Computed values

* trigonal CaAs₂O₆ (space group P3̄1m): r2SCAN lattice thermal conductivity along the most conductive direction at room temperature (BTE, r2SCAN) 21.76 W/(m·K)
* Lu2SeS2 (space group Immm): r2SCAN+rVV10 lattice thermal conductivity along the most conductive direction at room temperature (BTE, r2SCAN) 8.66 W/(m·K)
* cubic ordered Cd₀.₂₅Zn₀.₇₅S (space group P4̄3m): r2SCAN+rVV10 lattice thermal conductivity along the most conductive direction at room temperature (BTE, r2SCAN) 14.66 W/(m·K)
* orthorhombic ordered Mg₀.₅Cd₀.₅Se₀.₅S₀.₅ (space group Pca2₁), temperature: 300: r2SCAN lattice thermal conductivity along the most conductive direction at room temperature (BTE, r2SCAN) 5.90 W/(m·K), Tr(κL)/3 of the isotopically pure material at room temperature (BTE, r2SCAN functional) 5.01 W/(m·K), four-phonon scattering fraction for heat-carrying modes at room temperature from the Boltzmann transport equation with r2SCAN 14.0 %, phonon MFP at 50% of cumulative κL at room temperature from the Boltzmann transport equation with r2SCAN 152.7 nm, lattice thermal conductivity κa at room temperature from r2SCAN BTE calculations 4.47 W/(m·K), phonon thermal conductivity along b at room temperature from r²SCAN Boltzmann transport calculations 4.31 W/(m·K)
* monoclinic Sr₂YTaO₆ (strontium yttrium tantalate) (space group P2₁/c): r2SCAN lattice thermal conductivity along the most conductive direction at room temperature (BTE, r2SCAN) 3.29 W/(m·K)
* rhombohedral GaGeSe (space group R3̄m): r2SCAN+rVV10 lattice thermal conductivity along the most conductive direction at room temperature (BTE, r2SCAN) 19.70 W/(m·K)
* olivine Lu₂ZnS₄: r2SCAN lattice thermal conductivity along the most conductive direction at room temperature (BTE, r2SCAN) 5.22 W/(m·K)
* Mg2GaPN4 (space group Pmn21): r2SCAN lattice thermal conductivity along the most conductive direction at room temperature (BTE, r2SCAN) 50.52 W/(m·K)
* rhombohedral InGeTe₃ (space group R3̄), temperature: 300: r2SCAN+rVV10 lattice thermal conductivity along the most conductive direction at room temperature (BTE, r2SCAN) 2.31 W/(m·K), Tr(κL)/3 of the isotopically pure material at room temperature (BTE, r2SCAN functional) 1.79 W/(m·K), four-phonon scattering fraction for heat-carrying modes at room temperature from the Boltzmann transport equation with r2SCAN 6.4 %, phonon MFP at 50% of cumulative κL at room temperature from the Boltzmann transport equation with r2SCAN 37.0 nm, lattice thermal conductivity κa at room temperature from r2SCAN BTE calculations 2.31 W/(m·K), phonon thermal conductivity along b at room temperature from r²SCAN Boltzmann transport calculations 2.31 W/(m·K); vs measured: thermal conductivity = 1.083 W/(m K) (polycrystal, 300 K, less the electrons' part, total conductivity less the Wiedemann-Franz electronic part)
* trigonal BaCu₂GeS₄ (space group P3₁21): r2SCAN lattice thermal conductivity along the most conductive direction at room temperature (BTE, r2SCAN) 1.84 W/(m·K)
* trigonal Ba₄Ta₂O₉ (space group P321), temperature: 300: r2SCAN lattice thermal conductivity along the most conductive direction at room temperature (BTE, r2SCAN) 1.49 W/(m·K), Tr(κL)/3 of the isotopically pure material at room temperature (BTE, r2SCAN functional) 1.41 W/(m·K), four-phonon scattering fraction for heat-carrying modes at room temperature from the Boltzmann transport equation with r2SCAN 10.5 %, phonon MFP at 50% of cumulative κL at room temperature from the Boltzmann transport equation with r2SCAN 25.6 nm, lattice thermal conductivity κa at room temperature from r2SCAN BTE calculations 1.36 W/(m·K), phonon thermal conductivity along b at room temperature from r²SCAN Boltzmann transport calculations 1.36 W/(m·K)
* Ba2CdAs2 (space group Cmc21): r2SCAN+rVV10 lattice thermal conductivity along the most conductive direction at room temperature (BTE, r2SCAN) 2.12 W/(m·K)
* tetragonal Ca₃Al₂Sn₂SiO₁₂ (space group I4₁/acd): r2SCAN lattice thermal conductivity along the most conductive direction at room temperature (BTE, r2SCAN) 7.28 W/(m·K)
* tetragonal ordered Mg₀.₅Hg₀.₅Te (space group I4̄2d), temperature: 300: r2SCAN+rVV10 lattice thermal conductivity along the most conductive direction at room temperature (BTE, r2SCAN) 0.73 W/(m·K), Tr(κL)/3 of the isotopically pure material at room temperature (BTE, r2SCAN functional) 0.72 W/(m·K), four-phonon scattering fraction for heat-carrying modes at room temperature from the Boltzmann transport equation with r2SCAN 33.5 %, phonon MFP at 50% of cumulative κL at room temperature from the Boltzmann transport equation with r2SCAN 32.7 nm, lattice thermal conductivity κa at room temperature from r2SCAN BTE calculations 0.71 W/(m·K), phonon thermal conductivity along b at room temperature from r²SCAN Boltzmann transport calculations 0.71 W/(m·K)
* monoclinic BiWSbO₆ (space group C2): r2SCAN lattice thermal conductivity along the most conductive direction at room temperature (BTE, r2SCAN) 3.69 W/(m·K)
* monoclinic ScO₂ (scandium dioxide) (space group C2/m): r2SCAN lattice thermal conductivity along the most conductive direction at room temperature (BTE, r2SCAN) 26.32 W/(m·K)
* tetragonal HfGe₂O₆ (space group P4₂/mnm): r2SCAN lattice thermal conductivity along the most conductive direction at room temperature (BTE, r2SCAN) 12.05 W/(m·K)
* orthorhombic AgCu₂PS₄ (space group Pmn2₁): r2SCAN lattice thermal conductivity along the most conductive direction at room temperature (BTE, r2SCAN) 1.32 W/(m·K)
* orthorhombic IrSbS (space group Pca2₁): r2SCAN lattice thermal conductivity along the most conductive direction at room temperature (BTE, r2SCAN) 22.55 W/(m·K)
* orthorhombic Th₃WN₆ (space group Cmc2₁): r2SCAN lattice thermal conductivity along the most conductive direction at room temperature (BTE, r2SCAN) 6.56 W/(m·K)
* monoclinic SiPN₃ (space group Cc), temperature: 300: r2SCAN lattice thermal conductivity along the most conductive direction at room temperature (BTE, r2SCAN) 119.85 W/(m·K), Tr(κL)/3 of the isotopically pure material at room temperature (BTE, r2SCAN functional) 110.42 W/(m·K), four-phonon scattering fraction for heat-carrying modes at room temperature from the Boltzmann transport equation with r2SCAN 4.0 %, phonon MFP at 50% of cumulative κL at room temperature from the Boltzmann transport equation with r2SCAN 290.9 nm, lattice thermal conductivity κa at room temperature from r2SCAN BTE calculations 101.99 W/(m·K), phonon thermal conductivity along b at room temperature from r²SCAN Boltzmann transport calculations 107.16 W/(m·K)
* tetragonal ordered Mg₀.₅Hg₀.₅SiP₂ (space group I4̄): r2SCAN lattice thermal conductivity along the most conductive direction at room temperature (BTE, r2SCAN) 7.39 W/(m·K)
* rhombohedral Bi₂Te₂S (space group R3̄m): r2SCAN+rVV10 lattice thermal conductivity along the most conductive direction at room temperature (BTE, r2SCAN) 2.88 W/(m·K)
* monoclinic Ag₂In₂GeS₆ (space group Cc): r2SCAN lattice thermal conductivity along the most conductive direction at room temperature (BTE, r2SCAN) 0.80 W/(m·K)
* LiNbO3-type zinc metatitanate (space group R3c): r2SCAN lattice thermal conductivity along the most conductive direction at room temperature (BTE, r2SCAN) 5.65 W/(m·K)
* monoclinic RbV₃O₈ (space group P2₁/m): r2SCAN lattice thermal conductivity along the most conductive direction at room temperature (BTE, r2SCAN) 2.03 W/(m·K)
* cubic ordered Mg₀.₇₅Cd₀.₂₅Se (space group P4̄3m): r2SCAN+rVV10 lattice thermal conductivity along the most conductive direction at room temperature (BTE, r2SCAN) 8.50 W/(m·K), increase in lattice thermal conductivity on isotopic purification at room temperature (dispersion-corrected r2SCAN) 4.3 %
* monoclinic YScO₂(O₂) (space group P2₁/m): r2SCAN lattice thermal conductivity along the most conductive direction at room temperature (BTE, r2SCAN) 13.34 W/(m·K)
* NaTmGeO4 (space group Pnma): r2SCAN lattice thermal conductivity along the most conductive direction at room temperature (BTE, r2SCAN) 6.48 W/(m·K)
* monoclinic TiS₃ (titanium trisulfide) (space group P2₁/m): r2SCAN+rVV10 lattice thermal conductivity along the most conductive direction at room temperature (BTE, r2SCAN) 15.96 W/(m·K)
* rhombohedral Zn₃BeS₄ (space group R3m): r2SCAN lattice thermal conductivity along the most conductive direction at room temperature (BTE, r2SCAN) 19.30 W/(m·K), increase in κL from natural abundance to isotopically pure at room temperature in r2SCAN 7.0 %
* M-type LuTaO4 (space group C2/c): r2SCAN lattice thermal conductivity along the most conductive direction at room temperature (BTE, r2SCAN) 6.80 W/(m·K)